PBEsol predicts that AgZr2 (I4/mmm) has a volume of 20.5 Å³/atom. In experiments on it, the volume is 21.08 Å³/atom (diffraction).

PBE gives CdSiN2 (R3m) a volume of 12.5 Å³/atom.

PBEsol gives HfSi3O8 (Immm) a volume of 9.1 Å³/atom.

PBEsol predicts that L21 AlRu2Nb has a volume of 14.4 Å³/atom. In the lab, AlRu2Nb (Fm-3m) shows a volume of 14.43 Å³/atom (diffraction).

MACE-MPA-0+D3(BJ) (machine-learned potential) gives Mg2SiGeO6 (Cm) a volume of 9.7 Å³/atom.

PET-MAD-S 1.6 (machine-learned potential) gives marcasite FeTe2 (Pnnm) a volume of 21.2 Å³/atom. Measurements on it find a volume of 21.44 Å³/atom (diffraction).

PBE predicts that ZnNiTe2 (P-3m1) has a volume of 21.5 Å³/atom.

PET-OMat-S (machine-learned potential) predicts that GaAl5As6 (Pmm2) has a volume of 23.6 Å³/atom.

r²SCAN gives Ru8Ge2BP (I4mm) a volume of 13.7 Å³/atom.

r²SCAN gives In3NAs2 (I-4m2) a volume of 23.5 Å³/atom.

PBE predicts that WMoTa3C5 (Imm2) has a volume of 10.9 Å³/atom.

r²SCAN gives tetragonal SrTiO3 (I4/mcm) a volume of 11.9 Å³/atom. When SrTiO3 (I4/mcm) is measured, the volume is 11.84 Å³/atom (diffraction).

PET-OMat-S (machine-learned potential) gives SnSSe (I41md) a volume of 26.0 Å³/atom.

PBEsol gives cubic diamond (C) a volume of 5.6 Å³/atom. Experimentally, it has a volume of 5.67 Å³/atom (303 K, diffraction).

PET-MAD-S 1.6 (machine-learned potential) gives ordered Zn0.75Cd0.25Te (P-43m) a volume of 30.1 Å³/atom.

PBEsol gives Cu3KS2 (C2/m) a volume of 17.2 Å³/atom. As measured, it has a volume of 18.23 Å³/atom (diffraction).

r²SCAN predicts that PtIrGe2 (Pmn21) has a volume of 15.9 Å³/atom.

PBE gives ordered Al0.625Ga0.375N (Cm) a volume of 11.1 Å³/atom.

PET-OMAD-S (machine-learned potential) gives Sn2S3Se (Ima2) a volume of 23.7 Å³/atom.

PBEsol predicts that δ′-Ti2N has a volume of 12.4 Å³/atom. Measurements on it find a volume of 12.58 Å³/atom (diffraction).

MACE-MPA-0 (machine-learned potential) predicts that ordered Si0.5Sn0.5 (Pmma) has a volume of 27.2 Å³/atom.

PBE+D3(BJ) gives As2S3 (Pnma) a volume of 20.8 Å³/atom. As measured, As2S3 (P21/c) has a volume of 23.14 Å³/atom (diffraction).

PET-OMat-S (machine-learned potential) gives CoTi (Pm-3m) a volume of 13.3 Å³/atom.

PET-MAD-S 1.6 (machine-learned potential) predicts that ordered Sc0.75Al0.25N (C2/m) has a volume of 10.6 Å³/atom.